Calculations on NbSi (Pnma) with r2SCAN-L yield an average DOS within approximately ±0.2 eV of the Fermi level of 0.560 states/eV per atom.
Calculations on β-BeO with N12 yield a volume per atom of 7 A^3/atom. Experimentally, BeO (P42/mnm) has a volume of 6.97 Å³/atom (diffraction).
With SevenNet-l3i5 (machine-learned potential), we obtain for LiAuTe₂ (P3m1) a volume per atom of 28 A^3/atom.
Calculations on HfTa₂O₇ (Pa3̄) with r2SCAN+D3(BJ)-ATM yield a one-third of the trace of the high-frequency dielectric tensor of 3.083, an isotropically averaged refractive index n(λ → ∞) of 1.756 and a Δn (ne − no) of 0.000.
With MACE-MPA-0+D3(BJ) (machine-learned potential), we obtain for K₃LuBr₆ (C2/m) a lowest zone-center optical phonon frequency (negative if imaginary) of 15.59 cm^-1.
Calculations on Al6N5As (P31m) with r2SCAN (remark: without LO-TO splitting) yield a highest-frequency Γ mode without LO–TO splitting of 725 cm^-1.
With HISS, we obtain for Al₄CO₄ (I4̄) a bulk modulus of 141 GPa.
Calculations on CaCdSn₃O₈ (Cm) with PBEsol (remark: doubtful) yield a mh* (harmonic average over directions) of 4.160 m₀.